DFT results

1. ScBN2 [C2/m, no. 12]: DFT (PBEsol) (remark: doubtful: it includes the strain energy of another functional's geometry) ΔHf -0.79 eV/atom
2. hafnium titanium nitride (HfTiN) [Cmmm, no. 65], (100)-plane biaxial strain: -3%: DFT (PBE) average volume per atom 13.4 Å³/atom
3. Pb8S2Se3Te3 [Pmm2, no. 25]: HSE06@PBE theoretical energy band gap 0.76 eV
4. antiperovskite AuRb3O: PW91 Poisson's ratio νH in the Hill approximation 0.249, vL (polycrystal) 2.538 km/s, polycrystalline transverse sound velocity 1.467 km/s, elastic Debye temperature θD 148.0 K
5. hafnium tantalum silicide (HfTaSi) [Pnma, no. 62]: DFT (PBEsol) density of states within about 0.4 eV of the Fermi energy 0.502 states/eV per atom, Voigt–Reuss–Hill shear modulus 99.02 GPa, isotropic Young's modulus in the Voigt–Reuss–Hill (VRH) scheme 251.4 GPa, Poisson's ratio νH in the Hill approximation 0.269, vL (polycrystal) 5.017 km/s, polycrystalline transverse sound velocity 2.818 km/s
6. indium gallium aluminum arsenide (InGaAl5As7) [Cm, no. 8]: GFN1-xTB (tight binding) average volume per atom 22.5 Å³/atom
7. AlCu intermetallic [Pmmn, no. 59]: DFT (PBE) (remark: doubtful) ⟨vF⟩ 7.985 10⁵ m/s
8. MoPt2-type CrNi2 [Immm]: DFT (PBEsol) density ρ 8.909 g/cm^3, average nearest-neighbor distance ⟨dNN⟩ 2.439 Å, unit-cell edge length a 2.445 Å, lattice parameter b 3.525 Å, cell parameter along the c axis 7.327 Å, ⟨dNN⟩ (Cr site, 12-fold coordination) 2.459 Å [expt.: a = 2.508 Å (polycrystal, synchrotron XRD, on the paper's own axes)]
9. GaTlSeTe [R3m, no. 160]: PBE+D3(BJ) unit-cell edge length a 4.084 Å, cell parameter along the c axis 24.55 Å, density ρ 6.755 g/cm^3, average nearest-neighbor distance ⟨dNN⟩ 2.659 Å, shortest center-to-vertex distance in the Ga coordination polyhedron 2.573 Å, longest Ga bond length in the first coordination shell 2.631 Å
10. PtCoNi6 intermetallic [P4/mmm, no. 123]: DFT (PBEsol) (remark: doubtful: it includes the strain energy of another functional's geometry) ΔHf -0.01 eV/atom
11. vanadium tin sulfide (VSnS4) [Cmmm, no. 65]: PET-OMat-S (machine-learned potential) Voigt–Reuss–Hill shear modulus 33.70 GPa, isotropic Young's modulus in the Voigt–Reuss–Hill (VRH) scheme 88.28 GPa, Poisson's ratio νH in the Hill approximation 0.310, vL (polycrystal) 5.585 km/s, polycrystalline transverse sound velocity 2.931 km/s, elastic Debye temperature θD 353.6 K
12. Ga3Al4As7 [R3m], R3m order with 14% unlike pairs: DFT (PBE) average volume per atom 23.6 Å³/atom
13. WTeO6 [P4cc]: DFT (PBEsol) (remark: doubtful: the gap is so narrow that the bands may be inverted) conduction-band effective mass 0.31 m₀
14. LiCoF4 [P21/c], +2% uniaxial strain along [010]: mBJ largest on-site spin moment 3.318 Bohr magnetons [expt.: unstrained LiCoF4 (P21/c): ordered moment = 3.62 μB (for Co, 2 K, neutron powder diffraction)]
15. SiSn [I-4m2, no. 119]: PET-OMat-S (machine-learned potential) average volume per atom 22.0 Å³/atom
16. AlSb [F-43m], +3% biaxial strain in the (001) plane, other dimensions held: PBE0@PBE theoretical lowest direct bandgap 2.454 eV [expt.: unstrained AlSb (zincblende, F-43m): smallest direct gap = 2.3 eV (0 K, at zone centre)]
17. CuNa2ClBr2 [P3m1, no. 156]: GW (G0W0@PBE) theoretical lowest direct bandgap 3.044 eV
18. Si2CSn [Pmm2], at 12 GPa: DFT (PBE) average volume per atom 16.0 Å³/atom
19. sodium lithium tantalum oxide (NaLiTa2O6) [R3, no. 146]: MACE-MPA-0 (machine-learned potential) (remark: without LO-TO splitting) highest-frequency Γ mode without LO–TO splitting 917 cm^-1
20. FeCoNi6 intermetallic [P4/mmm, no. 123]: DFT (PBE) theoretical energy band gap 0.00 eV
21. AsSbS3, 2D sheet: HSE03 (remark: doubtful) ionization energy 5.90 eV
22. AgNiCu2Al4 intermetallic [Pmmm, no. 47], (001) plane strained biaxially by +4.5%, remaining dimensions unchanged: DFT (PBE) theoretical energy band gap 0.00 eV
23. Li2Si2O5 [Ccc2, no. 37], (001)-plane biaxial strain: +2%: DFT (PBEsol) conduction-band effective mass 0.55 m₀
24. magnesium cadmium zinc sulfide (Mg2CdZnS4) [P3m1, no. 156]: PW91 conduction-band effective mass 0.21 m₀
25. β-BiI [C2/m, no. 12], +3% [100] uniaxial strain, lateral dimensions fixed: HSE06@PBE theoretical energy band gap 1.03 eV [expt.: BiI (C2/m): band gap = 0.12 eV (at 316 K, by angle-resolved photoemission, on a single crystal)]
26. NbNi9In2 intermetallic [P4/mmm, no. 123], in the unit cell of NbNi9Al2: rSCAN (remark: doubtful) density of states within about 0.4 eV of the Fermi energy 0.465 states/eV per atom
27. TiHfZrSr3O9 [Amm2, no. 38], (100)-plane biaxial strain: -1.5%: DFT (LDA) conduction-band effective mass 0.61 m₀
28. GaB2Sb3 [P3m1, no. 156]: DFT (PBEsol) ΔHf 0.35 eV/atom
29. wurtzite CdSe [P6_3mc, no. 186], (0001)-plane biaxial strain: -0.8%: bond-order (force field) average volume per atom 27.4 Å³/atom [expt.: unstrained CdSe (P63mc): volume = 28.05 Å³/atom (diffraction)]
30. Li2HOI [Pnma, no. 62]: WC theoretical energy band gap 4.25 eV
31. FeCo3 [Cmmm]: SCAN density of states within about 0.2 eV of the Fermi energy 0.548 states/eV per atom, ⟨vF⟩ 4.354 10⁵ m/s, spin polarization near the Fermi level -51.10 %, largest on-site spin moment 2.839 Bohr magnetons
32. Ti2C [R-3m], -1.5% biaxial strain in the (10-10) plane, other dimensions held: DFT (PBEsol) density of states within about 0.2 eV of the Fermi energy 0.571 states/eV per atom, ⟨vF⟩ 3.078 10⁵ m/s, strain energy Es 8.132 meV per atom, average of the two in-plane principal stresses (tension taken as positive) -5.642 GPa